BaGe3O4 in P-62c, hexagonal, in the unit cell of BaSn3O4 / HSE / calculated E_g^dir: 3.329 eV
C6H6IP in P2_1/m, monoclinic / RS-DDH / calculated E_g^dir: 5.129 eV
PdLi2S2 in Cmc2_1, orthorhombic / DD-RSH-CAM / calculated E_g^dir: 2.640 eV
BiHgSrNa in F-43m, cubic, (001) biaxial strain, ε = -3% / GGA-PBEsol / calculated E_g^dir: 0.256 eV
Cu4Hf2Te5S in Cm / r2SCAN0 / calculated E_g^dir: 1.806 eV
C26H18N4Ni in Cmc2_1, orthorhombic, under 4.5 GPa pressure / DFT-LDA / calculated E_g^dir: 0.992 eV
Mg5SnSe4Te2 in P3m1, trigonal / r²SCAN / calculated E_g^dir: 1.684 eV
As2S3 in P21/m / HSE / calculated E_g^dir: 1.440 eV [observed: As2S3 (phase not stated): smallest direct gap 2.9 eV (single crystal, 10 K, strong direct-transition edge, optical absorption)]
C8H12N4 in P-1, triclinic, ε_[001] = -2.4%, uniaxial / SCAN0 / calculated E_g^dir: 5.942 eV
SiGe in P6_3mc, hexagonal / r2SCAN0 / calculated E_g^dir: 2.397 eV
In6GaP7 in R3 / r2SCAN+rVV10 / calculated E_g^dir: 1.200 eV
ZrNa2SeO6 in R-3, rhombohedral, (0001) biaxial strain, ε = +2% / M06-HF / calculated E_g^dir: 11.19 eV
InK3H2F4 in C2/m, monoclinic / r2SCAN+rVV10 / calculated E_g^dir: 5.797 eV
SiCl3 in R-3, rhombohedral, (0001) biaxial strain, ε = -1.6% / PBEsol+D3(BJ) / calculated E_g^dir: 5.173 eV
SiCl4 in I-43m, cubic, under 1.5 GPa pressure / GW (G0W0@HSE06) / calculated E_g^dir: 9.844 eV
Mg2Pb6TeSSe6 in I4mm, tetragonal / HSE / calculated E_g^dir: 0.610 eV
C22H18O2 in P-1, triclinic / HSE06+D3(BJ) / calculated E_g^dir: 3.085 eV
Pb2Sn2SSe3 in P3m1, trigonal, under 3 GPa pressure / HSE / calculated E_g^dir: 0.925 eV
2H-CuYO2 in P6_3/mmc, hexagonal / DFT-LDA / calculated E_g^dir: 2.667 eV
In3La3Se2S4 in P1, triclinic / SOGGA / calculated E_g^dir: 1.030 eV
Cs2GeI4 in I4/mmm, tetragonal / GW (G0W0@HSE06) / calculated E_g^dir: 1.762 eV
SnMn2Se4 in I-42m, tetragonal, in the unit cell of Mn2GeSe4 / DFT-LDA / calculated E_g^dir: 0.670 eV
HfSn2S2Se4 in Cm, +0.8% uniaxial strain along [010] / r2SCAN+D3(BJ) / calculated E_g^dir: 1.140 eV
CH4N2Se in Pmc2_1, orthorhombic, in the unit cell of CH4N2S / HSE06+D3 (remark: doubtful: a control may not isolate what it is meant to, or may not be quite as described) / calculated E_g^dir: 4.069 eV
C14H14Cl2HgN2O in P-1, triclinic / rVV10 / calculated E_g^dir: 1.976 eV
ScZn2PN4 in I-4, tetragonal / v2-sregTM / calculated E_g^dir: 3.217 eV
Al2InAs3 in Imm2, orthorhombic, ε_[001] = +2%, uniaxial / GW (G0W0@PBE) / calculated E_g^dir: 1.810 eV
SnK2As2 in Ibam, orthorhombic, ε_[010] = -0.8%, uniaxial / GGA-PBEsol / calculated E_g^dir: 1.068 eV
rhombohedral BN / AK13 / calculated E_g^dir: 5.486 eV [observed: BN (hexagonal (layered), P63/mmc): smallest direct gap 6.42 eV (film, 300 K, photocurrent excitation spectroscopy)]
AlRhRuTi in F-43m, cubic / HSE / calculated E_g^dir: 0.573 eV
NbTl2O3F in I4mm, tetragonal / DFT-LDA / calculated E_g^dir: 2.445 eV
Hf2N2Se in P6_3/mmc, hexagonal, (0001) biaxial strain, ε = +1.6% / DD-PBE0 / calculated E_g^dir: 2.398 eV